First-principles data

r2SCAN predicts that a neutral V_{Al} center in Pt3NiCuAl3 (space group R3) (supercell of 32 atoms) has an average outward displacement of the defect's nearest neighbors of -0.039 Å and a largest host-atom relaxation distance of 0.160 Å.
HSE06 gives the (010) surface of Y4ZnGa3 (space group Imm2) (4.3 Å film) a DOS within ~0.2 eV of EF of 0.761 states/eV per atom.
AM05 predicts that Nb4Sn3 (space group I4/mmm) has a DOS within ~0.4 eV of EF of 0.583 states/eV per atom.
PBEsol gives a Sb_{Ti} center in KLaTi2O6 (space group P4/mmm) (1 out of 8) (remark: doubtful: two programs disagree under PBEsol) a total spin moment ms of the cell of 0.450 μ_B.
r2SCAN+rVV10 gives RaSrNiWO6 (space group F-43m) (remark: not the ground state) a maximum spin magnetic moment on a single atom of 1.718 μ_B.
PBEsol gives Ga substituting for Pb (8-fold site) in PbZrO3 (space group Pbam) (1 in 8) a total spin moment ms of the cell of 1 μ_B and a maximum spin magnetic moment on a single atom of 0.180 μ_B.
r2SCAN+D4 predicts that the (010) facet of InAl2As3 (space group Cc) (slab thickness = 6.2 Å) has an EA of 4.6 eV.
LDA gives the (11-20) facet of zinc metasilicate ilmenite (slab thickness = 4.8 Å) a calculated minimum direct band gap of 2.743 eV.
PBEsol predicts that a neutral Al_{Mo} center in ordered W1.5Mo1.5Al (space group R32) (32-atom supercell, referenced to the pure elements) has a defect formation energy of 1.1 eV.
DD-RSH-CAM predicts that antifluorite Mg2Ge (space group Fm-3m) has a calculated widest band gap in the vicinity of the Fermi level of 0.449 eV and a calculated HOMO-LUMO gap of 0.449 eV. When it is measured, the band gap is 0.74 eV (extrapolated to 0 K).
PBEsol gives the (100) surface of TlCuBiCl6 (space group C2) (13.8 Å film) a maximum spin magnetic moment on a single atom of 0.498 μ_B.
vdW-DF2 gives the (100) surface of V7Ge (space group I4/mmm) (8.4 Å film) (remark: doubtful: it includes the strain energy of another functional's geometry) a surface energy of 1.8 J m-2.
HSE06 predicts that the (110) surface of ScV4Ru5 (space group P4/mmm) (6.4 Å film) has a DOS within ~0.2 eV of EF of 0.513 states/eV per atom.
LDA gives a neutral V_{Zr} center (site 3 of 3) in Zr5TiZn6 (space group Cmmm) (supercell of 36 atoms) a DOS within ~0.4 eV of EF of 0.773 states/eV per atom.
r2SCAN gives a neutral C_{i} center in WPd4 (space group R-3m) (35-atom supercell, referenced to the pure elements) a defect formation energy of 1.0 eV.
PBEsol predicts that SrLa3Ag2Zn2 (space group Cm) has a mean atomic volume of 27 A^3/atom.
PBEsol predicts that a neutral V_{Cd} center (site 1 of 4) in ordered Cd0.625Hg0.375Te (space group P-4) (32-atom supercell, referenced to the pure elements) has a defect formation energy of 2.1 eV.
PBEsol predicts that MoSn5 (space group I4/mcm) has a second-order elastic constant C33 of 189.1 GPa, a second-order elastic constant C44 of 41.62 GPa, a VRH Poisson's ratio of 0.258, a longitudinal sound velocity vl (polycrystalline) of 4.240 km s⁻¹, a S-wave velocity of the polycrystalline material of 2.421 km s⁻¹ and a Debye temperature (elastic) of 280.6 K.
HSE06 predicts that a N_{C} center (site 1 of 3) in GeSi12C3 (space group Cm) (1 out of 6) (remark: doubtful: it includes the strain energy of another functional's geometry) has a substitution energy E_sub of -0.9 eV.
PBEsol gives the (110) facet of ErPd2Sn (space group Fm-3m) (slab thickness = 9.4 Å) a vacuum work function of 3.2 eV.
r2SCAN+D3(BJ)-ATM predicts that the (010) facet of SrMg2O3 (space group Immm) (slab thickness = 6.2 Å) has a calculated minimum direct band gap of 2.628 eV.
BEEF-vdW predicts that a Cd_{Zn} center in MgAgZn (space group P-6m2) (1 out of 12) has a DOS within ~0.4 eV of EF of 0.270 states/eV per atom.
HSE03 predicts that a thin film exposing the (110) face of Hf3RhCu2 (~9 Å slab cut parallel to {110} of the cubic parent structure, with Ag occupying the outermost Cu sites) has a DOS within ~0.2 eV of EF of 0.779 states/eV per atom.
r2SCAN gives a neutral Hf vacancy in Hf2PdAl3 (space group P63/mmc) (36-atom cell) an average outward displacement of the defect's nearest neighbors of 0.006 Å and a largest host-atom relaxation distance of 0.095 Å.